PET-OMat-S (machine-learned potential) run on 2H-LiNbS2, external pressure of 3 GPa finished: lattice thermal conductivity (κxx + κyy + κzz)/3 at 300 K = 13.78 W/(m·K), phonon thermal conductivity κph in the plane normal to c at 300 K = 18.44 W/(m·K), κL along the c axis at 300 K = 4.446 W/(m·K), average κL at 300 K (isotopically pure) = 13.99 W/(m·K)
GGA-PBEsol run on 211 MAX phase AlCNb2, +1.2% strain applied along the [0001] axis finished: unit cell dimension a = 3.081 Å, c lattice constant = 14.01 Å, calculated density = 6.482 g/cm^3, avg. NN distance rNN = 2.346 Å, distance from carbon to the closest atom in its first coordination shell = 2.170 Å, largest C–ligand distance in the first coordination shell = 2.170 Å; vs expt.: unstrained AlCNb2 (P63/mmc): a = 3.107, c = 13.888 Å (X-ray diffraction), density 6.34 g/cm³ (polycrystal)
GGA-PBE run on CsCl-type AuY finished: mean density of states in a window of roughly ±0.2 eV centred on EF = 0.599 states/eV per atom, mean magnitude of the group velocity on the Fermi surface = 6.061 10⁵ m/s, Drude ħω_p (rms average over x, y and z) = 5.203 eV, (ρλ)_avg over directions = 12.56 10⁻¹⁶ Ω m²
DFT-LDA run on B1 magnesium oxide finished: arithmetic mean of the Voigt and Reuss shear moduli = 136.2 GPa, E_VRH = 323.5 GPa, elastic stiffness constant C11 = 326.0 GPa, elastic stiffness constant C12 = 95.72 GPa, elastic stiffness constant C44 = 152.4 GPa; vs expt.: shear modulus 131 GPa, Young's modulus 310 GPa (ceramic, 298 K), C11 286 GPa (single crystal, 293 K, ultrasonic), C12 95.36 GPa, C44 156.13 GPa (single crystal, 298 K)
r²SCAN run on NTiW (P3m1, #156) finished: bulk modulus = 276 GPa
Stillinger-Weber (force field) run on zinc-blende CdTe (F-43m), +2.4% uniaxial strain along [110] finished: average volume per atom = 34.8 Å³ per atom; vs expt.: unstrained CdTe (F-43m): volume 34.01 Å³/atom (diffraction)
GGA-PBEsol run on alpha-aluminum finished: intrinsic resistivity at 300 K = 2.3 μΩ-cm; vs expt.: resistivity 2.655 μΩ cm (293 K, 99.996% purity)
GGA-PBEsol run on C15 Be2Ta finished: average volume per atom = 11.3 Å³ per atom